## ordered Ca3Mg0.5Cd1.5In [I4mm, #107]
HSE03 results
density of states within about 0.4 eV of the Fermi level: 0.517 states/eV per atom

## ordered Mg0.5Cd0.5Ag [Fm-3m, #225]
PET-MAD-S 1.6 (machine-learned potential) results
volume: 18 Å³ per atom
experimental value: volume 18.29 Å³/atom (diffraction)

## GdSnO [P4/nmm, #129]
DFT-LDA results
density of states within about 0.2 eV of the Fermi level: 0.230 states/eV per atom
spin polarisation near the Fermi level: 0.61 %
largest spin moment on one atom: 6.851 μB

## Nb [Fddd, #70], -0.75% biaxial strain parallel to (010)
DFT-LDA results
density of states within about 0.2 eV of the Fermi level: 1.074 states/eV per atom
mean Fermi velocity: 5.836 10⁵ m/s
energy relative to the unstrained cell: 1.576 meV/atom
mean in-plane stress, positive in tension: -1.579 GPa

## SbS2 [C2/m], +0.5% biaxial strain in the (001) plane
HSE06+D3(BJ) results
calculated smallest direct gap: 1.120 eV
energy relative to the unstrained cell: 0.356 meV/atom
mean in-plane stress, positive in tension: 0.521 GPa

## Ga3AlP2N2 [Amm2]
DFT (r2SCAN) results
remark: without LO-TO splitting
highest zone-center phonon frequency: 558 cm⁻¹

## ordered In0.6Ga0.4As0.8P0.2 [R3m, #160]
DFT (PBEsol) results
volume: 25 Å³ per atom

## Cd2TlPN4 [Pmn2_1, #31]
DFT (PBEsol) results
lowest optical phonon at the zone centre (negative if imaginary): 67.45 cm⁻¹

## Sr2IrGe [Amm2, #38]
DFT (r2SCAN) results
volume: 28 Å³ per atom

## YZrPt4Al2 [P-6m2, #187]
DFT (r2SCAN) results
density: 11.75 g/cm³
mean distance to the nearest neighbour: 2.661 Å
lattice constant a: 4.287 Å
lattice constant c: 9.005 Å
mean distance from the Zr site to its 14 nearest neighbours: 3.058 Å

## NiIn4 [Pm-3m, #221]
LAK results
density of states within about 0.2 eV of the Fermi level: 0.472 states/eV per atom

## KGeO6I [P312], +2.4% uniaxial strain along [1-100]
optB86b-vdW results
energy relative to the unstrained cell: 3.461 meV/atom
uniaxial stress, positive in tension: 3.235 GPa

## KRbTe [F-43m, #216]
PET-OMAD-S (machine-learned potential) results
longitudinal speed of sound in a polycrystal: 2.615 km/s
transverse speed of sound in a polycrystal: 1.445 km/s
elastic Debye temperature: 132.6 K

## arsenopyrite-type FeAsTe, uniaxially strained by -3% along [010]
DFT (PBEsol) results
volume: 17 Å³ per atom

## pyrite-type GeN2 [Pa-3, #205]
r2SCAN-L results
calculated band gap: 2.6 eV

## Lu2N [P-3m1, #164]
SevenNet-l3i5 (machine-learned potential) results
formation energy: -1.2 eV per atom

## LuSbBr6 [C2]
r2SCAN+D3(BJ) results
volume: 34 Å³ per atom

## Ag2B2TeS2Se [C2]
hybrid DFT (HSE06) results
density: 5.698 g/cm³
mean distance to the nearest neighbour: 2.151 Å
lattice constant a: 10.33 Å
lattice constant b: 5.489 Å
lattice constant c: 6.102 Å
β of the conventional cell: 121.1 °

## SbAsS3 [Pmn21]
r2SCAN+D3(BJ) results
remark: doubtful: two programs disagree under rVV10
mean electron effective mass: 0.52 electron masses

## PtPdPb4 [P4/mmm, #123]
HISS results
bulk modulus: 76 GPa

## Zr6PtPd [Pm-3]
MACE-MPA-0 (machine-learned potential) results
volume: 20 Å³ per atom

## ordered Sn0.875Ge0.125AsSe [P2, #3]
DD-r2SCANH results
calculated band gap: 2.0 eV

## Cs2PtF4Cl2 [I4/mmm, #139]
hybrid DFT (HSE06) results
calculated band gap: 3.6 eV

## ZrWSe2Te2 [P-6m2]
DFT (PBEsol) results
density of states within about 0.2 eV of the Fermi level: 0.696 states/eV per atom